First-principles data

MnVRh2 (space group P4/mmm), 3 + 3 superlattice
functional: DFT (PBEsol)
remark: not the ground state
formation energy per atom: -0.2 eV/atom

trigonal MgZnPd6Cu4 (space group P-3m1), 2/2 superlattice
functional: DFT (PBEsol)
density of states N(E) averaged over approximately E_F ± 0.4 eV: 0.273 states/eV per atom

rhombohedral PtAuAg2 (space group R-3m), 1/1 superlattice
functional: vdW-DF3-opt1
formation energy per atom: 0.0 eV/atom

tetragonal La2ZrTiSi2 (space group P-4m2)
functional: PBEsol+DMFT
largest local d moment surviving at long times in the paramagnet: 0.409 μ_B
largest instantaneous d-shell moment m_inst: 1.657 μ_B
quasiparticle mass enhancement: 1.119

YGa2 (space group Fd-3m)
functional: r2SCAN meta-GGA
average volume per atom: 19 Å³/atom
lab value: YGa2 (P6/mmm): volume = 21.10 Å³/atom (diffraction)

tetragonal MgTaAu2 (space group P4/mmm)
functional: WC
remark: doubtful: it includes the strain energy of another functional's geometry
formation energy per atom: -0.3 eV/atom

tetragonal Mg2Cd2CoCu3 (space group P4mm), 1/1 superlattice
functional: DFT-LDA
density of states N(E) averaged over approximately E_F ± 0.4 eV: 0.501 states/eV per atom
degree of spin polarisation around E_F: -20.38 %
polycrystalline shear modulus in the Voigt-Reuss-Hill approximation: 36.27 GPa
E_VRH: 97.94 GPa
maximum zone-centre phonon frequency ω_max of the modelled cell: 310.0 1/cm
maximum site-projected spin moment: 0.635 μ_B

cubic PtMg3 (space group Pm-3m)
functional: PET-OMat-S (machine-learned potential)
ν (Hill average): 0.294
v_L (polycrystal): 4.225 km/s
v_t (polycrystal): 2.280 km/s
Debye temperature Θ_D from the average sound velocity: 289.2 K